{"compound": "LiRuGa2", "space_group": "Fm-3m", "measured": "a = 6.077 Å (diffraction)", "method": "RPBE", "a [angstrom]": 6.1161}
{"compound": "F-terminated Si(100)-(2×1), one F per dimer atom", "system": "etch step (*Ge)SiF3 + *Ge-F → *Ge + *Ge + SiF4(g) (SiF4 leaving, with a neighbour's F; once the site has reacted with 2 F2; Ge in place of two of the site's Si neighbours), 1.18 nm^2 surface supercell", "method": "transition-state theory on HSE06-D3(BJ)//r²SCAN+rVV10", "remark": "r2SCAN+rVV10 missed its lab check on barriers", "log10 of the rate constant of the barrier-crossing step at 25 °C, with k in s⁻¹": 2.5, "log10 of the rate constant of the barrier-crossing step at 250 °C, with k in s⁻¹": 6.9, "log10 of the rate constant of the barrier-crossing step at 600 °C, with k in s⁻¹": 9.3}
{"compound": "*BH3 → *BH2 + *H on Ru(0001) predosed with fluorine to 11.8 atoms nm⁻²", "system": "cell cross-section 1.02 nm^2", "method": "harmonic transition-state theory on optB88-vdW//rev-vdW-DF2", "remark": "the same calculation in rev-vdW-DF2 missed its lab check on clean surfaces' barriers; the barrier may be too high, as the path starts above the reactants' lowest state", "log10 of the forward rate constant in s⁻¹ at 200 °C": 2.5, "log10 of the forward rate constant in s⁻¹ at 300 °C": 4.5, "log10 of the forward rate constant in s⁻¹ at 400 °C": 5.9, "log10 of the reverse rate constant in s⁻¹ at 300 °C, per site at unit coverages": 8.0}
{"compound": "Ir(111) at a terrace loading of 3.9 Cl/nm²", "system": "etch step *IrCl2 + *Cl → IrCl3(g) (the Ir is an adatom, and takes Cl from the terrace), 1.02 nm^2 surface supercell", "method": "rev-vdW-DF2//r²SCAN+rVV10", "remark": "not checked against measurements; the open-shell product is less sure", "overall barrier including desorption (largest rise from any state to a later one) [eV]": 4.36}
{"compound": "a-SiO2 at a surface coverage of 4.1 OH/nm²", "system": "reaction O-H* + SiH2I2 → O-SiHI2* + H2 (first ligand exchange), slab area 1.45 nm² per cell", "method": "transition-state theory on HSE06-D3(BJ)//r²SCAN+rVV10 with a ωB97M-V cluster correction", "remark": "r2SCAN+rVV10 missed its lab check on barriers; a lower path may exist; one patch of a glass that a learned potential made", "log_10 r for barrier crossing from the gas phase (r in s⁻¹ per unoccupied site, p = 1 Torr, T = 100 °C)": -9.2, "log_10 r for barrier crossing from the gas phase (r in s⁻¹ per unoccupied site, p = 1 Torr, T = 200 °C)": -7.4, "log_10 r for barrier crossing from the gas phase (r in s⁻¹ per unoccupied site, p = 1 Torr, T = 300 °C)": -6.2, "log_10 r for barrier crossing from the gas phase (r in s⁻¹ per unoccupied site, p = 1 Torr, T = 400 °C)": -5.3, "log_10 k(100 °C) for barrier crossing by the adsorbed reactant (k in s⁻¹)": -9.1, "log_10 k(200 °C) for barrier crossing by the adsorbed reactant (k in s⁻¹)": -4.8}
{"compound": "HfO2, tetragonal, S.G. P42/nmc, 6.25% of cation sites occupied by Si", "system": "film constrained in plane to the (001) net of the polar phase, biaxially strained by +2%, own lowest-energy orientation, alloy modeled by one Hf30Si2O64 SQS", "method": "r²SCAN+rVV10", "remark": "the tetragonal cell is distorted, and is tetragonal only on average", "Si effective coordination number": 4.0, "average bond length of Si [angstrom]": 1.673, "Hf effective coordination number": 6.2, "average bond length of Hf [angstrom]": 2.119, "O effective coordination number": 2.9, "average bond length of O [angstrom]": 2.065}
{"compound": "InGaZnO4", "space_group": "P2/m", "system": "interstitial F, Ga and Zn ordered in rows, charge 0, spin 1/2, about Cs symmetry, nucleus: F with 2 Zn at 1.93 Å and 1 Ga at 2.03 Å, part of the defect, 2.31 Å from the atom with the most spin", "method": "DFT-HSE06", "remark": "in a test radical the isotropic part was over 25% off the all-electron value", "¹⁹F hyperfine A-tensor eigenvalue with the smallest absolute value [MHz]": 36.3, "middle-magnitude ¹⁹F HFC tensor principal component [MHz]": 36.4, "largest-magnitude ¹⁹F HFC tensor principal component [MHz]": 209, "core contribution to the ¹⁹F Fermi-contact hyperfine coupling [MHz]": -37.7}
{"compound": "Mo", "space_group": "Im-3m", "system": "Cl bound to a monovacancy, Cl coordinated by 9 Mo", "method": "r²SCAN+rVV10 on rescaled r²SCAN geometries", "remark": "not checked against measurements", "ZPE-uncorrected E_bind(Cl_i–vacancy) with attraction taken as positive [eV]": 6.28, "energy released when the vacancy captures an interstitial Cl atom (positive if exothermic, with r²SCAN zero-point correction) [eV]": 6.32}
{"compound": "electron-impact ion-pair formation from gas-phase Si(SiCl3) giving Si⁺ + SiCl3⁻", "method": "ωB97M-V//ωB97X-D3(BJ)", "remark": "not checked against measurements", "thermochemical reaction threshold ΔE(0 K) [eV]": 7.67}
{"compound": "non-crystalline Al2O3 layer over a non-crystalline InGaZn4O7 underlayer", "system": "Ga atom (bonded to 3 O at 1.86 to 1.89 Å and 1 N at 1.88 Å; bonded to the added N; 0.4 Å into the amorphous Al2O3 from the interface) at an O vacancy with added NH (charge 0; at the interface) in a stack", "method": "r²SCAN ΔSCF on HSE06 geometries", "remark": "atoms' shifts narrowly missed their lab check; one small model of the interface; includes a wider rearrangement of the stack; atoms move off their sites", "defect-induced shift in the Ga 2p binding energy of the same atom [eV]": -0.75}
{"compound": "Ce-doped monoclinic HfO2 (P21/c) with 6.25% of cation sites substituted", "system": "film constrained in plane to the (001) net of the polar phase, biaxially strained by -3%, own lowest-energy orientation, alloy modeled by one Hf30Ce2O64 SQS", "method": "HSE06 on r²SCAN+rVV10 geometries", "remark": "not checked against measurements", "energy relative to the polar orthorhombic Pca2_1 film [meV per formula unit]": -42.7}
{"compound": "the reaction CH2NC(CH3)NC* → CHNC(CH3)NC* + H* on Ni(111)", "method": "harmonic transition-state theory on RPBE//rev-vdW-DF2", "log10 of the forward rate constant in s⁻¹ at 200 °C": 7.2, "log10 of the forward rate constant in s⁻¹ at 300 °C": 8.3, "log10 of the forward rate constant in s⁻¹ at 400 °C": 9.0, "log10 of the reverse rate constant in s⁻¹ at 300 °C, per site at unit coverages": 7.0}
{"compound": "the aqueous cleavage of the Al-Sb bond of Al(OH)2(H2O)-SbH2 (a cluster model of AlSb) by acid hydrolysis with H3O⁺", "system": "3 further explicit waters, etchant at 1 mol/L, hydrolysis", "method": "PBE0-D3(BJ)/SMD//B3LYP-D4", "remark": "this method missed its lab check; includes the metal's uptake of water; the metal may hold too few waters", "reactant-complex free energy at 25 °C, referenced to the free reactants [kJ mol⁻¹]": -19.5, "Gibbs energy of the first transition state relative to the separated reactants (Al-Sb breaks, 25 °C) [kJ/mol]": 22.8, "Gibbs energy of the intermediate relative to the separated reactants (with the bond broken and no new group other than water on the metal, 25 °C) [kJ/mol]": 2.4, "Gibbs free energy of the product complex relative to the separated reactants at 25 °C [kJ mol⁻¹]": -71.4}
{"compound": "ZrO2, tetragonal, S.G. P42/nmc, 6.25% of cation sites occupied by Ti", "system": "film constrained in plane to the (001) net of the polar phase, biaxially strained by -3%, own lowest-energy orientation, alloy modeled by one Zr30Ti2O64 SQS", "method": "DFT-r2SCAN", "remark": "the same calculation in r2SCAN+rVV10 missed its lab check", "energy relative to the polar orthorhombic Pca2_1 film [meV per formula unit]": -9.8}
{"compound": "NH-terminated TiN(111) (1 ML of NH on the sites of the next N layer)", "system": "Ti atom (in Cl3Ti; bonded to 3 Cl, and to 3 N of the surface) of the adsorbed product of the step N-H* + TiCl4 → N-TiCl3* + HCl, adsorbate coverage of 1.08 per nm²", "method": "r²SCAN ΔSCF on r²SCAN+rVV10 geometries", "remark": "its lab check passed, but had no case like this; an idealized termination; the product may have lower forms; less sure for a transition metal in a compound", "ΔBE(Ti 2p3/2) vs. the substrate peak [eV]": 1.16, "initial-state Ti 2p3/2 chemical shift referenced to the substrate signal [eV]": 1.09, "screening component of the substrate-referenced titanium 2p3/2 binding-energy shift [eV]": 0.07}
{"compound": "SiCH2CHCH2* on the Si-terminated RhSi(011) surface (MnP structure type, axes b < a < c)", "method": "optB88-vdW//rev-vdW-DF2", "remark": "the same calculation in rev-vdW-DF2 missed its lab check", "formation energy referenced to gas-phase CH4, SiH4 and H2 [eV]": 1.68}
{"compound": "gas-phase dissociative electron attachment e⁻ + AlMe(SMe) → AlMe + SMe⁻", "method": "CCSD(T)//ωB97X-D3(BJ)", "remark": "not checked against measurements", "thermochemical reaction threshold ΔE(0 K) [eV]": 0.48}
{"compound": "bixbyite In2O3", "space_group": "Ia-3", "system": "Ga on In's site next to a vacancy of O, charge +2, on the In site with 6 O at 2.13 to 2.23 Å, atom: Ga with 5 O at 1.88 to 2.09 Å, part of the defect", "method": "PBEsol ΔSCF on r²SCAN geometries", "remark": "such values missed their lab check, which had only other elements", "Ga 2p core-level binding energy shift relative to substitutional Ga on the In site in charge state 0 [eV]": 0.78}
{"compound": "SiCl4 on Ge(100)-(2×1) with each dimer atom capped by a single H", "system": "molecular adsorption, coverage 0.78 nm⁻²", "method": "r²SCAN+rVV10", "adsorbate charge state from Bader charge analysis (net charge, electron gain negative) [e]": -0.03, "change in vacuum level on adsorption [eV]": -0.03}
{"compound": "unsupported 6-cation-layer ZrO2 (001) slab cleaved from the antipolar Pbca phase", "system": "Miller indices based on a 10.1 × 5.3 × 5.1 Å unit cell, relaxed in-plane lattice constants, areas taken before relaxation, unpassivated", "method": "r²SCAN+rVV10", "remark": "this method missed its lab check", "cation interlayer relaxation Δd_1,2 vs. bulk (counted from the surface inward, top and bottom averaged) [%]": -1.3, "cation interlayer relaxation Δd_2,3 vs. bulk (counted from the surface inward, top and bottom averaged) [%]": 0.3, "cation interlayer relaxation Δd_3,4 vs. bulk (counted from the surface inward, top and bottom averaged) [%]": 0.1}
{"compound": "pristine Cu(111)", "system": "adsorbed atomic S, adsorbate coverage of 1.14 per nm²", "method": "r²SCAN on r²SCAN+rVV10 geometries", "work function Φ of the adsorbate/substrate system [eV]": 5.08}
{"compound": "GaN", "space_group": "P63mc", "system": "pure edge threading dislocation with b = 1/3⟨11-20⟩, Burgers vector 1/3⟨11-20⟩, line along [0001], glide plane (1-100), core structure: 8 ring, dipole array with cores 18 Å apart", "method": "DFT-r2SCAN", "remark": "not checked against measurements", "core energy for a core radius of one Burgers vector [eV/Å]": 1.067, "dislocation energy per unit length, including core and elastic contributions [eV/Å]": 2.413, "pre-logarithmic factor of the dislocation elastic energy [eV/Å]": 0.793, "volume change per unit length of dislocation [Å³/Å]": 1.6}
{"compound": "interstitial O in a heterostructure of monoclinic HfO2(010) between W(110) electrodes", "system": "defect in the m-HfO2 layer, 10.2 Å away from the electrode's terminating plane at interface 2, at a density of 9.4 × 10¹³ cm⁻²", "method": "LAK", "remark": "one site in one model", "defect charge state q at the Fermi level of the electrode [e]": -2, "electrons donated by the defect to the electrode (Bader)": -0.58, "Bader partial charge of O [e]": -1.34}
{"compound": "a-Si3N4 (F: 4.3 nm⁻², NH: 4.3 nm⁻²)", "system": "aniline adsorbed, simulation cell cross-section 1.16 nm²", "method": "r²SCAN+rVV10", "remark": "one patch of a glass that a learned potential made; the slab has a lower form", "shortest distance from the molecule's N to the surface's Si [angstrom]": 2.12, "shortest distance from the molecule's H to the surface's N [angstrom]": 2.03, "relative lengthening of the molecule's most elongated N-C bond upon adsorption [%]": 3, "sum of the Bader net atomic charges over the adsorbed molecule [e]": 0.05}
{"compound": "Rh3P2", "space_group": "P-4m2", "system": "cell and coordinates from the r²SCAN meta-GGA", "method": "HSE06 + Boltzmann transport with a constant relaxation time", "remark": "the same calculation in r2SCAN missed its lab check on Hall coefficients for a constant mean free path; the lattice has imaginary phonons at 295 K in one or more functionals", "ordinary R_H at 295 K (H ∥ a, low-field limit, negative if electron-like) [×10⁻¹⁰ m³/C]": 1.45, "low-field ordinary Hall coeff. (295 K, B ∥ c, n-type negative) [×10⁻¹⁰ m³/C]": -2.05, "orientation-averaged normal Hall coefficient at 295 K (low field, negative for n-type conduction) [×10⁻¹⁰ m³/C]": 0.287}
{"compound": "bare Rh(111)", "system": "surface Rh atom (bonded to 9 Rh, and to Si of the adsorbate; 0.1 Å above the adsorbate-free surface's top heavy atom) beside reacted SiH3 (split into SiH (on Rh) and 2 × H (on Rh)), coverage 1.01 per nm²", "method": "r²SCAN ΔSCF on r²SCAN+rVV10 geometries", "remark": "its lab check passed, but had no case like this; other products may be lower", "Rh 3d5/2 binding energy (referenced to the Fermi level, calibrated to one measured line) [eV]": 306.98, "ΔBE(Rh 3d5/2) vs. the substrate peak [eV]": -0.24, "initial-state Rh 3d5/2 chemical shift referenced to the substrate signal [eV]": -0.44, "screening component of the substrate-referenced rhodium 3d5/2 binding-energy shift [eV]": 0.20}
{"compound": "amorphous In-Ga-Zn oxide (In:Ga:Zn = 1:1:2)", "system": "In atom (neighbours O at 2.06, 2.15, 2.19, 2.23, 2.25 and 2.34 Å; nearest metal Zn at 3.01 Å; 4.73 Å from the defect) at an O vacancy (charge +1; the missing O was bonded to 2 In and 2 Zn; nearest metals In at 2.0 Å, Zn at 2.0 Å, In at 2.5 Å, Zn at 2.6 Å and Zn at 3.5 Å)", "method": "LAK on r²SCAN geometries", "remark": "a learned potential made the glass; this form is never the stable one in HSE06", "l = 0 component of the spin population in the atom's PAW augmentation sphere [electrons]": 0.002, "spin-up minus spin-down p occupancy of the atom's PAW sphere [electrons]": 0.000, "d-projected spin population within the atomic PAW sphere [electrons]": 0.001}
{"compound": "CuAl2", "space_group": "I4/mcm", "system": "Cr on Al's site", "method": "DFT-r2SCAN", "Ω_rel (supercell size: 192 sites) [Å3]": -0.8, "separation between the defect atom and its nearest Cu neighbour [angstrom]": 2.66, "Δr(Cr), displacement of the defect atom from the site centre [angstrom]": 0.16, "QTAIM charge of the Cr defect atom [e]": 0.39, "on-site magnetic moment of the Cr point defect, component along the net moment of the supercell [μ_B]": 3.46}
{"compound": "zinc-blende SiGe", "space_group": "F-43m", "system": "vacancy of Ge next to interstitial F, an ordered alloy, charge -1, spin 1, about Cs symmetry, nucleus: Si with 1 F at 1.63 Å and 3 Si at 2.34 Å, part of the defect, 4.12 Å from the atom with the most spin", "method": "PBEsol on HSE06 geometries", "net unpaired spin inside the atomic Voronoi polyhedron [electrons]": 0.005}
{"compound": "amorphous GaZnO_x (Ga/Zn = 1/1)", "system": "Ga atom (neighbours O at 1.83, 1.84 and 1.91 Å; H at 1.73 Å; nearest metal Zn at 2.76 Å; 1.73 Å from the defect) at an O vacancy holding one H (charge 0; as H on metal; the missing O was bonded to 2 Ga and 1 Zn; nearest metals Ga at 1.8 Å, Ga at 2.0 Å, Zn at 2.4 Å, Ga at 3.6 Å and Ga at 3.7 Å)", "method": "HSE06 on r²SCAN geometries", "remark": "a learned potential made the glass; this form is never the stable one in HSE06", "l = 0 component of the spin population in the atom's PAW augmentation sphere [electrons]": 0.009, "spin-up minus spin-down p occupancy of the atom's PAW sphere [electrons]": 0.021, "d-projected spin population within the atomic PAW sphere [electrons]": 0.017}
{"compound": "Si2N2O", "space_group": "Cmc21", "system": "vacancy of N next to a vacancy of Si, charge +1, spin 1, about C1 symmetry, nucleus: N with 1 N at 1.40 Å and 2 Si at 1.82 to 1.95 Å, 5.05 Å from the atom with the most spin", "method": "r²SCAN on HSE06 geometries", "net unpaired spin inside the atomic Voronoi polyhedron [electrons]": 0.458}
{"compound": "solid GeI4", "system": "molecular crystal, space group Pa-3, 8 formula units per primitive cell, hypothetical packing copied from the Si analogue", "method": "rev-vdW-DF2", "remark": "this method missed its lab check on differences between like compounds; probably too high, as the crystal has no thermal expansion or disorder; the crystal's vibrations may need more k-points", "Δ_subS at 298 K and 1 bar [J/(mol K)]": 160}